iron(III) tantalate (FeTaO₄) (space group F222), under uniaxial strain of +1.6% in the [100] direction
functional: DFT-PBEsol
V/N: 12.3 Å³/atom

Ti₄CoIr₃Sb₄ (space group P4̄3m)
functional: DFT (LDA)
V/N: 17.9 Å³/atom

double perovskite BYNO
functional: SevenNet-0 (machine-learned potential)
V/N: 15.7 Å³/atom
experimental value: volume 14.99 Å³/atom (diffraction)

ZrSi2N4 (space group Pm)
functional: MACE-MPA-0 (machine-learned potential)
V/N: 12.5 Å³/atom

4H-SiC (space group P63mc), -1.5% biaxial strain in the (0001) plane
functional: DFT-PBE
V/N: 10.2 Å³/atom
experimental value: unstrained SiC (R3m): volume 10.35 Å³/atom (diffraction)

Al₄AsN₃ (space group P4̄3m)
functional: DFT-PBE
V/N: 13.3 Å³/atom

Mg2SnSiO6 (space group Cm)
functional: SevenNet-l3i5 (machine-learned potential)
V/N: 12.1 Å³/atom

Zr₃W₂Si₃ (space group P6₃/mcm)
functional: DFT-PBEsol
V/N: 16.7 Å³/atom

GaAlP₂ (space group P3m1)
functional: DFT-PBEsol
V/N: 20.3 Å³/atom

CdHgTe₂ (space group Cm)
functional: DFT-PBEsol
V/N: 34.3 Å³/atom

cubic gallium antimonide
functional: PET-MAD-S 1.6 (machine-learned potential)
V/N: 28.9 Å³/atom

Pt₂Ni₂GeSi₃ (space group Pm)
functional: PET-OMat-S (machine-learned potential)
V/N: 14.1 Å³/atom

PbGeCS (space group P3m1), -0.5% equibiaxial strain in (0001)
functional: PBE+D3(BJ)
V/N: 19.9 Å³/atom

In₂PN (space group P4̄m2)
functional: PET-OMAD-S (machine-learned potential)
V/N: 20.0 Å³/atom

InGaSbP (space group R3m)
functional: DFT-PBEsol
V/N: 27.1 Å³/atom

CuGaAsCl (space group I2₁2₁2₁), pressure: 8 GPa
functional: DFT-PBE
V/N: 19.8 Å³/atom

InAlN₂ (space group P3m1), pressure: 5 GPa
functional: PBE+D3(BJ)
V/N: 12.6 Å³/atom

Fe2CoPd5 (space group P4/mmm), -0.75% biaxial strain in the (100) plane
functional: PET-OMat-S (machine-learned potential)
V/N: 14.0 Å³/atom

Y2PCl3 (space group P4/mmm), +2% uniaxial strain along [110]
functional: PET-MAD-S 1.6 (machine-learned potential)
V/N: 27.5 Å³/atom

TaVC₂ (space group R3̄m)
functional: WC
V/N: 10.0 Å³/atom

CsRbPdBr₅Cl (space group Imm2)
functional: DFT-r2SCAN
V/N: 32.7 Å³/atom

cubic perovskite cesium strontium fluoride
functional: PET-MAD-S 1.6 (machine-learned potential)
V/N: 21.6 Å³/atom

TaNbC₂ (space group Fd3̄m)
functional: DFT-PBEsol
V/N: 11.0 Å³/atom

HfTa2ZrSi4 (space group Pmm2), +1% biaxial strain in the (001) plane
functional: SevenNet-l3i5 (machine-learned potential)
remark: doubtful: it relaxed to a cell whose proportions differ from the given one's by over 8%
V/N: 17.9 Å³/atom

BaSrRu₂O₆ (space group Fm3̄m)
functional: DFT-PBEsol
V/N: 12.3 Å³/atom

Hf₃ZrO₈ (space group Amm2), under uniaxial strain of -0.8% in the [100] direction
functional: PET-OMat-S (machine-learned potential)
V/N: 11.3 Å³/atom

Ba₂ZrTiO₆ (space group Fm3̄m), under uniaxial strain of -3.6% in the [001] direction
functional: rigid-ion Morse (force field)
V/N: 13.5 Å³/atom

Ti3Ta3Ru4Cu2 (space group P-3m1), +1.2% biaxial strain in the (0001) plane
functional: DFT-PBE
V/N: 15.4 Å³/atom

Cd₇HgS₈ (space group Cm), +2% equibiaxial strain in (010)
functional: Stillinger-Weber (force field)
V/N: 25.6 Å³/atom

4H-SnSe2 (space group P63mc)
functional: r2SCAN+rVV10
V/N: 26.3 Å³/atom
experimental value: SnSe2 (P-3m1): volume 25.74 Å³/atom (diffraction)

AuIn₃ (space group P4₂/mnm)
functional: DFT-PBEsol
V/N: 26.0 Å³/atom

Hf3SnS3Se5 (space group P3m1)
functional: vdW-DF-C09
V/N: 23.9 Å³/atom